Simulation summary

TiRuCN (No. 156) by SevenNet-l3i5 (machine-learned potential) => volume per atom 10.3 Å^3/atom
Ge2Zr3O10 (No. 166), at p = 2 GPa by GGA-PBEsol => volume per atom 10.1 Å^3/atom
Zr2ScLiO6 (No. 12) by DFT-LDA => volume per atom 13.7 Å^3/atom
KScZr2O6 (Amm2) by MACE-MPA-0 (machine-learned potential) => volume per atom 14.8 Å^3/atom
AlGa2BSb4 (No. 160) by PET-OMat-S (machine-learned potential) => volume per atom 27.1 Å^3/atom
PtSi (Pm-3m) by PET-OMAD-S (machine-learned potential) => volume per atom 14.2 Å^3/atom [experiment: PtSi (Pnma): volume 14.79 Å³/atom (diffraction)]
TaZrSiN (No. 160) by DFT-LDA => volume per atom 14.1 Å^3/atom
MoSi3C4 (No. 8), under uniaxial strain of -1% in the [001] direction by MACE-MPA-0 (machine-learned potential) => volume per atom 11.0 Å^3/atom
zirconium germanate (No. 119) by GGA-PBE => volume per atom 13.0 Å^3/atom [experiment: ZrGeO4 (I41/a): volume 10.41 Å³/atom (diffraction)]
ordered In0.5Ga1.5O3 (No. 146), biaxially strained by +2% in the (0001) plane by PET-OMAD-S (machine-learned potential) => volume per atom 10.7 Å^3/atom
K2Mg2PSb (P3m1) by PET-MAD-S 1.6 (machine-learned potential) => volume per atom 34.8 Å^3/atom
TiWO5 (Pmn21), +0.5% biaxial strain in the (001) plane by PET-OMAD-S (machine-learned potential) => volume per atom 13.2 Å^3/atom
Pb5SnSe6 (P2/m), +1.6% biaxial strain in the (010) plane by GGA-PBE => volume per atom 30.3 Å^3/atom
InGaCuO4 (R3m), +1% uniaxial strain along [0001] by SevenNet-l3i5 (machine-learned potential) => volume per atom 12.0 Å^3/atom
cubic potassium antimonide (No. 225) by GGA-PBE => volume per atom 39.2 Å^3/atom [experiment: volume 38.29 Å³/atom (diffraction)]
ScAlO3 perovskite (Pnma), +1.5% uniaxial strain along [001] by GGA-PBEsol => volume per atom 9.3 Å^3/atom [experiment: unstrained ScAlO3 (Pnma): volume 9.30 Å³/atom (283 K, diffraction)]
Hf3Nb2C5 (R-3m), at 5 GPa by GGA-PBEsol => volume per atom 11.5 Å^3/atom
Al4InBN6 (No. 156) by SevenNet-0 (machine-learned potential) => volume per atom 10.8 Å^3/atom
Ca2ZrSnO6 (Amm2) by SevenNet-l3i5 (machine-learned potential) => volume per atom 14.2 Å^3/atom
ordered In0.2Ga0.8P (No. 119) by r2SCAN meta-GGA => volume per atom 21.3 Å^3/atom
alpha-gallium oxide (No. 167) by GGA-PBEsol => volume per atom 9.7 Å^3/atom [experiment: Ga2O3 (C2/m): volume 10.44 Å³/atom (273 K, diffraction)]
Nb4Ta2CN2 (No. 5), under uniaxial strain of -0.5% in the [001] direction by PET-OMat-S (machine-learned potential) => volume per atom 13.8 Å^3/atom
ordered In0.25Ga0.75Se0.5S0.5 (No. 156), at p = 3 GPa by PBE+D3(BJ) => volume per atom 22.5 Å^3/atom
WMoSTe2Se (Pmn21), +3.6% biaxial strain in the (010) plane by PBE+D3(BJ) => volume per atom 22.5 Å^3/atom